Calculated properties

| Crystal | Space group | Case | Theory | Remark | Theoretical band gap Eg [eV] | observed |
|---|---|---|---|---|---|---|
| TiTa2Ru4Al | - | (110) film, about 9 Å thick | r2SCAN | - | 0.00 | - |
| PtPd₄Yb | #65 | - | LAK | 4f levels left out | 0.00 | - |
| LaZrPd2Sb2 | P-3m1 | - | HSE12 | - | 0.00 | - |
| Ga₂In₃P₅(100) surface | #44 | 8.0 Å film | WC | - | 1.21 | - |
| GaZn₂Hf₂(110) surface | #65 | 4.0 Å film | HSE06 | - | 0.00 | - |
| Ru₆Pd | #12 | - | PBEsol | - | 0.00 | - |
| ZnCuAuRh(110) surface | #216 | 8.5 Å film | PBEsol | - | 0.00 | - |
| AlGa₂InP₂N₂ | #3 | - | TPSS | - | 0.00 | - |
| Sn4SeSTe2 | Pm | - | HSE06 | - | 0.89 | - |
| ReMoSe₄ | #59 | two-dimensional crystal, 2 layers | LDA | - | 0.00 | - |
| SbSe₂ | #166 | two-dimensional crystal, 1 layer | r2SCAN-L | - | 0.00 | - |
| Sr₂Si₃ | #63 | - | HSE06 | - | 0.00 | - |
| La₂STe₂ | #36 | - | revTPSS | - | 1.29 | - |
| Ti2Rh4NiPd | Cmmm | - | LDA | - | 0.00 | - |
| hexagonal close-packed Ba(0001) surface | - | 7.1 Å film | HSE06 | - | 0.00 | bulk Ba (Im-3m): band gap 0 eV (a metal, no gap) |
| AsSCl | #156 | - | LDA | - | 1.28 | - |